## wurtzite aluminum phosphide, neutral P vacancy, supercell of 36 atoms
r²SCAN results
remark: doubtful
total spin moment ms of the cell: 0.500 Bohr magnetons
maximum local spin moment: 0.034 Bohr magnetons

## In₃AlHg₂Se₈ (C2)
PET-OMAD-S (machine-learned potential) results
cell volume per atom: 27 Å^3/atom

## titanium nitride (TiN), (110) facet, 4.5-Å-thick slab
GGA-PBEsol results
specific surface energy: 3.2 J/m2

## Mn3Co3As2P (P-6)
MACE-MPA-0 (machine-learned potential) results
Voigt–Reuss–Hill shear modulus: 64.49 GPa
Young's modulus (Voigt–Reuss–Hill average): 167.4 GPa
maximum phonon frequency at Γ (simulation cell): 373.6 cm^-1
alloy formation enthalpy from the P6̄2m parent compounds MnCoP and MnCoAs: 8.859 meV atom⁻¹

## Pt₃CoSi₄ (Pm)
PET-OMat-S (machine-learned potential) results
cell volume per atom: 14 Å^3/atom

## WMoTe4 (P-6m2), neutral W vacancy, 24-atom cell
rev-vdW-DF2 results
mean outward relaxation of the nearest neighbours around the defect: -0.079 Å
greatest distance moved by any host atom: 0.269 Å

## barium monosilicide (BaSi) (Cmcm), (001) facet, 10.2-Å-thick slab
rSCAN results
DOS at EF: 0.520 states/eV per atom

## MgZnO2 (P4/mmm)
GGA-PBE results
calculated Eg (direct): 2.929 eV
experiment: MgZnO2 (alloy, P63mc): band gap = 4.5 eV (film)

## AlGaO₃ (R3̄)
PET-OMat-S+D3(BJ) (machine-learned potential) results
cell volume per atom: 9 Å^3/atom

## WSSe (Pm), 2D sheet, 1-layer-thick film
optB86b-vdW results
remark: doubtful
CBM depth below vacuum: 3.4 eV

## (112̄0)-oriented Ni2In-type AlZr₂ surface, 7.3-Å-thick slab
GGA-PBEsol results
electron work function: 4.2 eV

## BiGaFe₆ (P6̄m2)
GGA-PBEsol results
lattice constant a: 5.310 Å
c-axis lattice parameter: 4.235 Å

## Ba₃N (P3̄1m), neutral B interstitial defect, supercell of 24 atoms
GGA-PBE results
mean density of states in a window of roughly ±0.4 eV centred on EF: 0.918 states/eV per atom

## SnPb (F4̄3m), neutral Pb vacancy, supercell of 32 atoms
GGA-PBE results
mean outward relaxation of the nearest neighbours around the defect: -0.845 Å
greatest distance moved by any host atom: 0.845 Å

## (001)-oriented Al₂Ti surface (I4₁/amd), 6.0-Å-thick slab
DFT-LDA results
average distance from each atom to its closest neighbor: 2.692 Å
extent of the slab's atomic coordinates along the surface normal: 4.157 Å
minimum nearest-neighbour distance: 2.655 Å

## HfPtSe3Te (Pm), sheet, 2 layers
DFT-LDA results
calculated band gap Eg: 0.0 eV